Compound	Space group	experiment	Theory	Cell volume per atom [Å^3/atom]
MnV	Pm-3m	volume 12.19 Å³/atom (diffraction)	CHGNet 0.3.0 (machine-learned potential)	11.9
hexagonal lutetium manganese tin germanide LuMn6Sn4Ge2	#191	-	PET-OMat-S (machine-learned potential)	16.4